crystal & symmetry & system & functional & remark & result & expt. \\
\hline
Cd$_{4}$Al$_{6}$O$_{12}$S & I$\bar{4}$3m, no. 217 & point defect V$_{\mathrm{O}}^{0}$, 46-atom supercell & DFT (LDA) & - & calculated largest energy gap near the Fermi level 2.012 eV; calculated HOMO-LUMO energy gap ΔE$_{HL}$ 2.012 eV & - \\
ordered In$_{0.2}$Al$_{0.8}$P & I$\bar{4}$m2, no. 119 & point defect Al$_{\mathrm{In}}^{0}$, 50-atom supercell & DFT (r2SCAN) & - & calculated largest energy gap near the Fermi level 1.899 eV; calculated HOMO-LUMO energy gap ΔE$_{HL}$ 1.899 eV & - \\
CsCeS$_{2}$ & R$\bar{3}$m, no. 166 & - & hybrid DFT (HSE06) & doubtful & calculated largest energy gap near the Fermi level 2.378 eV & - \\
BaBr$_{2}$ & P31m, no. 157 & point defect H$_{\mathrm{i}}^{0}$, 27-atom supercell & hybrid DFT (HSE06) & - & calculated largest energy gap near the Fermi level 2.595 eV; calculated HOMO-LUMO energy gap ΔE$_{HL}$ 2.595 eV; total magnetization of the cell 1 μ_B; maximum local spin moment 0.255 μ_B & - \\
TiGe$_{3}$O$_{8}$ & Pmmm, no. 47 & - & r2SCAN+rVV10 & - & calculated largest energy gap near the Fermi level 1.827 eV; calculated HOMO-LUMO energy gap ΔE$_{HL}$ 1.827 eV & - \\
chalcopyrite MgSiAs$_{2}$ & - & point defect Au$_{\mathrm{Si}}$, 10% Au-doped & DFT (r2SCAN) & doubtful: the moment doesn't fit the electron count, so bands are partly filled on this k-mesh & calculated largest energy gap near the Fermi level 1.227 eV; calculated HOMO-LUMO energy gap ΔE$_{HL}$ 0.000 eV & undoped MgSiAs2 (I-42d): optical gap 1.83 eV (at an unstated temperature) \\
rhombohedral Sb$_{2}$Te$_{3}$ & - & point defect Mn$_{\mathrm{Sb}}$, on 1 of 14 sublattice sites & r2SCAN+rVV10 & doubtful: the moment doesn't fit the electron count, so bands are partly filled on this k-mesh & calculated largest energy gap near the Fermi level 0.503 eV; calculated HOMO-LUMO energy gap ΔE$_{HL}$ 0.000 eV & undoped Sb2Te3 (rhombohedral, R-3m): band gap 0.3 eV \\
AgCu2PS4 & Pmn21 & Pd substituting for Cu, 12.5% Pd & DFT (LDA) & - & calculated largest energy gap near the Fermi level 1.053 eV; calculated HOMO-LUMO energy gap ΔE$_{HL}$ 0.000 eV & - \\
Bi$_{2}$OS$_{2}$ & - & 2D slab & mBEEF & - & calculated largest energy gap near the Fermi level 2.303 eV; calculated HOMO-LUMO energy gap ΔE$_{HL}$ 2.303 eV & - \\
Bi3InTe6 & Cm & Zr substituting for Bi (site 3 of 3), 1 in 9 & rVV10 & doubtful: the moment doesn't fit the electron count, so bands are partly filled on this k-mesh & calculated largest energy gap near the Fermi level 0.204 eV; calculated HOMO-LUMO energy gap ΔE$_{HL}$ 0.000 eV & - \\
rock-salt CaO & Fm$\bar{3}$m, no. 225 & point defect Ge$_{\mathrm{O}}$, 6.25% Ge-doped & hybrid DFT (HSE06) & doubtful & calculated largest energy gap near the Fermi level 1.505 eV & undoped CaO (Fm-3m): band gap 7.0 eV \\
Lu2Ge2O7 & C2/m & - & hybrid DFT (HSE06) & - & calculated largest energy gap near the Fermi level 5.739 eV; calculated HOMO-LUMO energy gap ΔE$_{HL}$ 5.739 eV & - \\
In$_{3}$GaAl$_{3}$P$_{7}$ & Cm, no. 8 & point defect V$_{\mathrm{P}}^{0}$ (site 3 of 7), 42-atom supercell & DD-r2SCANH & doubtful & calculated largest energy gap near the Fermi level 0.331 eV; total magnetization of the cell 1 μ_B & - \\
Ca$_{6}$SnO$_{8}$ & Fm$\bar{3}$m, no. 225 & point defect Fe$_{\mathrm{Sn}}$, on 1 of 4 sublattice sites & hybrid DFT (HSE06) & doubtful & calculated largest energy gap near the Fermi level 2.815 eV & - \\
InSiTe3 & P-31m & Ta substituting for In, 1 in 6 & r2SCAN+rVV10 & - & calculated largest energy gap near the Fermi level 0.358 eV; calculated HOMO-LUMO energy gap ΔE$_{HL}$ 0.000 eV & - \\
orthorhombic InS & Pnnm & - & hybrid DFT (HSE06) & doubtful: the k-points may have missed a band edge, or a crossing of bands & calculated largest energy gap near the Fermi level 1.883 eV; calculated HOMO-LUMO energy gap ΔE$_{HL}$ 1.883 eV & band gap 1.9 eV (orthorhombic) \\
InRhF6 & R-3 & Co substituting for Rh, 1 in 4 & B1WC & doubtful & calculated largest energy gap near the Fermi level 1.023 eV & - \\
K$_{5}$AuBi$_{2}$ & R$\bar{3}$m, no. 166 & point defect V$_{\mathrm{K}}^{0}$ (next to 6 Bi and 8 K), 32-atom supercell & DFT (LDA) & doubtful & calculated largest energy gap near the Fermi level 0.253 eV; calculated HOMO-LUMO energy gap ΔE$_{HL}$ 0.000 eV & - \\
FrRbMnF5 & Pmmm & Co substituting for Mn, 1 in 4 & RS-DDH & - & calculated largest energy gap near the Fermi level 5.400 eV; calculated HOMO-LUMO energy gap ΔE$_{HL}$ 5.400 eV; total magnetization of the cell 0.000 μ_B; maximum local spin moment 3.770 μ_B & - \\
HgZn$_{5}$Se$_{3}$Te$_{3}$ & P3m1, no. 156 & - & M08-SO & - & calculated largest energy gap near the Fermi level 2.863 eV; calculated HOMO-LUMO energy gap ΔE$_{HL}$ 2.863 eV & - \\
SrHI & - & point defect S$_{\mathrm{I}}$ in a sheet, on 1 of 8 sublattice sites & r2SCAN+rVV10 & - & calculated largest energy gap near the Fermi level 3.419 eV; calculated HOMO-LUMO energy gap ΔE$_{HL}$ 0.886 eV & - \\
LaInF$_{6}$ & Fm$\bar{3}$m, no. 225 & point defect S$_{\mathrm{F}}$, on 1 of 24 sublattice sites & DFT (PBEsol) & - & calculated largest energy gap near the Fermi level 3.008 eV; calculated HOMO-LUMO energy gap ΔE$_{HL}$ 0.792 eV & - \\
SrBi$_{2}$O$_{4}$ & C2/m, no. 12 & - & SCAN+rVV10 & - & calculated largest energy gap near the Fermi level 2.781 eV; calculated HOMO-LUMO energy gap ΔE$_{HL}$ 2.781 eV & - \\
Rb3TaS2Se2 & Fmm2 & neutral Rb vacancy (next to 4 S and 2 Se), 32-atom cell & hybrid DFT (HSE06) & doubtful: the run may have ended in a false, metastable or unconverged electronic or spin state & calculated largest energy gap near the Fermi level 3.174 eV; calculated HOMO-LUMO energy gap ΔE$_{HL}$ 0.000 eV & - \\